First-principles data

Task: estimate the SevenNet-0 (machine-learned potential) result for rocksalt scandium antimonide (+1% uniaxial strain along [001]).
Answer: strain energy per atom 0.650 meV per atom and σ (uniaxial, tension positive) 0.796 GPa

Task: estimate the optB86b-vdW result for trigonal Pd3TeSe5 in #156 (on the lattice of Pt3TeSe5).
Answer: electronic DOS in a window of about ±0.2 eV centered on the Fermi energy 0.437 states/eV per atom

Q: What does SevenNet-l3i5 (machine-learned potential) give for trigonal HgTlPt2Mg2Si2 in #156?
A: The average volume per atom is 20.4 Å^3/atom.

Q: What does SevenNet-l3i5 (machine-learned potential) give for rutile TiO2 in P42/mnm?
A: The formation enthalpy is -3.02 eV/atom.
Experimentally, it has a formation enthalpy of -944 kJ/mol (rutile, 298 K).

Task: estimate the PBE result for Co2NiAl in I4/mmm.
Answer: electronic DOS in a window of about ±0.2 eV centered on the Fermi energy 1.197 states/eV per atom, average band velocity magnitude at EF 2.293 10⁵ m/s, degree of spin polarisation around EF -71.98 % and largest atomic spin magnetic moment 1.386 μB

Q: What does PBE give for cubic indium monotelluride in #216?
A: The electronic DOS in a window of about ±0.2 eV centered on the Fermi energy is 0.830 states/eV per atom and the average band velocity magnitude at EF is 4.020 10⁵ m/s.

Task: estimate the MACE-MPA-0 (machine-learned potential) result for rock-salt LiCl in Fm-3m (+1.5% biaxial strain in the (110) plane).
Answer: average volume per atom 17.8 Å^3/atom
As measured, unstrained LiCl (Fm-3m) has a volume of 17.00 Å³/atom (diffraction).

Task: estimate the PBE+D3 result for Cd2SeTe in P3m1 (+1.6% biaxial strain in the (0001) plane, other dimensions held).
Answer: strain energy per atom 4.722 meV per atom and mean in-plane stress σ∥ (positive = tensile) 1.425 GPa

Task: estimate the WC result for rammelsbergite (nickel diarsenide).
Answer: average volume per atom 16.4 Å^3/atom
When it is measured, the volume is 16.29 Å³/atom (diffraction).

Task: estimate the PBE result for cubic Al3BN4 in #215.
Answer: K0 221 GPa

Q: What does MACE-MPA-0 (machine-learned potential) give for Pb3ZrTi2O9 in P4mm?
A: The modulus of rigidity (Hill average) is 23.32 GPa, the Young's modulus (Voigt–Reuss–Hill average) is 62.28 GPa, the elastic modulus C11 is 165.0 GPa, the elastic modulus C12 is 79.73 GPa, the elastic modulus C13 is 49.97 GPa and the elastic modulus C33 is 44.99 GPa.

Q: What does r2SCAN give for orthorhombic SnSrS3 in #62?
A: The calculated electronic band gap is 1.02 eV.